* MgNaRbO2 [#15], at 10 GPa: LDA calculated smallest direct gap 3.318 eV
* β-barium hexafluorozirconate, -1.5% biaxial strain in the (001) plane: DD-r2SCANH calculated smallest direct gap 11.93 eV
* Ga2AlBN4 [P-42m], +1.5% biaxial strain in the (001) plane: GGA-PBEsol calculated smallest direct gap 2.836 eV
* NaAsCO [#148]: HSE calculated smallest direct gap 2.468 eV
* cubic SrF2 [Fm-3m], +3% shear strain between [001] and [110]: DD-RSH-CAM calculated smallest direct gap 12.97 eV
* MgK2I4 [#139]: HSE calculated smallest direct gap 3.796 eV
* wurtzite GaN [P63mc]: PBEsol+D4 calculated smallest direct gap 1.988 eV; vs measured: band gap 3.5 eV (2H, 2 K, gap at Gamma)
* Sr2Ba2P2O [#139]: HSE calculated smallest direct gap 1.229 eV
* Pb3Zn2S3Te2 [R3m]: HSE (remark: doubtful: the cells may differ in a second way, such as a distortion that only some of them made, so their differences needn't come from the stated change) calculated smallest direct gap 0.877 eV
* ZnCu2SiSe2Te2 [#5]: B3PW91 calculated smallest direct gap 1.618 eV
* MgC2 [P42/mnm]: GW (G₀W₀@r2SCAN) calculated smallest direct gap 4.935 eV
* Rb5K3S4 [Pm]: r2SCANh calculated smallest direct gap 3.217 eV
* In2Na2OSe3 [#5], on the lattice of Na2Ga2OSe3: GGA-PBEsol calculated smallest direct gap 1.260 eV
* wurtzite boron arsenide: HSE calculated smallest direct gap 3.020 eV; vs measured: BAs (F-43m): smallest direct gap 4.12 eV (298 K, ellipsometry)
* Y2CN2O2 [P-3m1], -1.5% biaxial strain in the (0001) plane: LDA calculated smallest direct gap 3.812 eV
* beta-GaSe [P63/mmc], +1.5% uniaxial strain along [1-100]: CAM-B3LYP calculated smallest direct gap 4.194 eV; vs measured: unstrained GaSe (P63/mmc): smallest direct gap 1.97 eV (powder, diffuse reflectance)
* Sb4Se3Te3 [#8]: M06-HF calculated smallest direct gap 4.027 eV
* SrGeNb2O8 [#12], -2% biaxial strain in the (001) plane: rev-vdW-DF2 calculated smallest direct gap 3.779 eV
* Ni3Ti2ZrSi3 [#156], +3% biaxial strain in the (0001) plane: QSGW calculated smallest direct gap 1.289 eV
* HgZn4S4Se [R3m]: HSE calculated smallest direct gap 1.144 eV
* zircon-type yttrium orthovanadate, +1% uniaxial strain along [001]: mBJ calculated smallest direct gap 3.788 eV; vs measured: unstrained YVO4 (I41/amd): band gap 3.7 eV (host lattice of activated phosphor)
* GaAcLi2Se3S [#8]: HSE calculated smallest direct gap 2.887 eV, hole mass (harmonic mean over directions) 0.632 m_e
* zinc-blende ZnS, -3% uniaxial strain along [001], other dimensions held: PBEsol+D3(BJ) calculated smallest direct gap 2.257 eV; vs measured: unstrained ZnS (sphalerite, F-43m): band gap 3.6 eV
* In4S2Te3Se [#1], -2% biaxial strain in the (010) plane: r²SCAN calculated smallest direct gap 1.383 eV
* WTeO6 [#148]: GW (G₀W₀@HSE06) calculated smallest direct gap 4.414 eV
* Cd3STe2 [#44]: GGA-PBEsol calculated smallest direct gap 0.485 eV
* MoScN3 [#40], +4.5% biaxial strain in the (100) plane, other dimensions held: GGA-PBEsol calculated smallest direct gap 1.271 eV
* AlGaScN3 [#107], at 10 GPa: DD-PBE0 calculated smallest direct gap 1.449 eV
* yttrium niobate [#63]: HISS calculated smallest direct gap 6.667 eV; vs measured: YNbO4 (C2/c): band gap 4.1 eV
* Mg2CdZnO4 [P4mm]: HSE calculated smallest direct gap 3.644 eV
* wurtz-stannite copper zinc silicon sulfide, -0.75% biaxial strain in the (001) plane: GGA-PBEsol calculated smallest direct gap 1.406 eV; vs measured: unstrained Cu2ZnSiS4 (wurtz-stannite, Pmn21): smallest direct gap 3.32 eV (300 K)
* ZnSiS3 [#148]: DD-RSH-CAM calculated smallest direct gap 3.134 eV